Compound & Space group & observed & Theory & Volume [Å³/atom] \\
\hline
Ir$_{2}$ZnSi & P4/mmm & - & r2SCAN & 13.3 \\
Nb$_{5}$Sb$_{4}$ & I4/m & volume 21.02 Å³/atom (diffraction) & r2SCAN & 21.5 \\
ScNiSn & Pnma & volume 18.03 Å³/atom (diffraction) & r2SCAN & 18.0 \\
Ba6SbP3 & I-42d & - & r2SCAN & 37.9 \\